SmTcIrP2 (P4/nmm) by LDA -> V/N 16 A^3/atom
BaYb4Si5 (Cmcm, No. 63), spin-unpolarized by r2SCAN+rVV10 -> V/N 25 A^3/atom
NbGeB (Cmcm, No. 63) by r2SCAN+rVV10 -> V/N 12 A^3/atom
NaAg2BiCl6 (R-3, No. 148) by r2SCAN+rVV10 -> V/N 26 A^3/atom
LaPt4B (P6/mmm, No. 191) by r2SCAN+rVV10 -> V/N 17 A^3/atom
LuBi2O4I (P4/mmm) by r2SCAN -> V/N 18 A^3/atom; vs expt.: volume = 17.89 Å³/atom (diffraction)
NbIrSn (P-62m, No. 189) by r2SCAN -> V/N 18 A^3/atom
HfReSi2 (Pbam, No. 55) by r2SCAN -> V/N 15 A^3/atom